half-Heusler TiIrSb (F-43m)
functional: DFT-HSE06
formation energy: -1.06 eV/atom

HfSiC2 (Pmn21)
functional: DFT-PBEsol
formation energy: -0.24 eV/atom

In4SnPb3 (C222)
functional: DFT-r2SCAN
formation energy: 0.04 eV/atom

ZnZr3 (Pmmn)
functional: DFT-r2SCAN
formation energy: -0.09 eV/atom

Ta5Nb3Au2 (Amm2)
functional: DFT-r2SCAN
formation energy: -0.06 eV/atom

EuMnCoP2 (I-4m2)
functional: DFT-r2SCAN
remark: doubtful: it relaxed to a cell whose proportions differ from the given one's by over 8%
formation energy: -0.93 eV/atom

MgCdZn2S4 (Amm2)
functional: DFT (LDA)
formation energy: -0.93 eV/atom

TaW3C2N2 (P3m1)
functional: MS0
remark: doubtful: it includes the strain energy of another functional's geometry
formation energy: -0.08 eV/atom

Ca2AuAs (Fm-3m)
functional: MACE-MPA-0 (machine-learned potential)
formation energy: -0.97 eV/atom

W3Nb (Pmm2)
functional: DFT-PBEsol
formation energy: 0.12 eV/atom

SrYGa4 (I-4m2)
functional: DFT-PBEsol
formation energy: -0.57 eV/atom

MgIr2In (Fm-3m)
functional: TM
formation energy: -0.25 eV/atom

full-Heusler FeCo2Ge
functional: optB88-vdW
remark: doubtful: it includes the strain energy of another functional's geometry
formation energy: -0.08 eV/atom
measured: formation enthalpy -46.39 kJ/mol (powder, 298 K, high-temperature direct synthesis calorimetry)

Sr2IrH5 (I4mm)
functional: r2SCAN+rVV10
remark: doubtful: it includes the strain energy of another functional's geometry
formation energy: -0.71 eV/atom

CSn3 (P3m1)
functional: DFT-r2SCAN
formation energy: 0.56 eV/atom

NbTa2W3 (Cmm2)
functional: r2SCAN+SOC
formation energy: -0.02 eV/atom

Mg4ZnSe5 (R-3m)
functional: OFR2
remark: doubtful: it includes the strain energy of another functional's geometry
formation energy: -1.15 eV/atom

CrTe2 (Pa-3)
functional: DFT-HSE06
remark: doubtful
formation energy: -0.37 eV/atom

YMg2SbO6 (R3)
functional: r2SCAN+D3(BJ)
formation energy: -2.80 eV/atom

Pb2HgSTe2 (Imm2)
functional: DFT-PBEsol
formation energy: -0.25 eV/atom

KAgNaIrH6 (F-43m)
functional: DFT (LDA)
formation energy: -0.25 eV/atom

LuSc3Ti2Co6 (Cm)
functional: DFT-r2SCAN
remark: doubtful
formation energy: -0.34 eV/atom

Rb2Na2TiSe4 (C222)
functional: DFT-r2SCAN
formation energy: -1.39 eV/atom

In6N2P3As (P3m1)
functional: DFT-PBEsol
formation energy: 0.03 eV/atom

C15 LaPt2
functional: RPA@PBEsol
remark: doubtful: it includes the strain energy of another functional's geometry
formation energy: -1.04 eV/atom

SnCaF4 (P4/mmm)
functional: RPA@r2SCAN
formation energy: -3.16 eV/atom

NbV3Ni2 (Fmm2)
functional: DFT-HSE06
formation energy: 0.00 eV/atom

LaScSi (P4/nmm)
functional: DFT-HSE06
remark: doubtful: it includes the strain energy of another functional's geometry
formation energy: -0.68 eV/atom

Ca6S5Te (C2/m)
functional: r2SCAN+rVV10
formation energy: -2.40 eV/atom

Ga4TeSe2S (Cm)
functional: SevenNet-0+D3(BJ) (machine-learned potential)
formation energy: -0.53 eV/atom

HfTiAg4Al2 (P-6m2)
functional: BEEF-vdW
formation energy: 0.07 eV/atom

Ta2CrRu (Fm-3m)
functional: MACE-MPA-0 (machine-learned potential)
formation energy: -0.27 eV/atom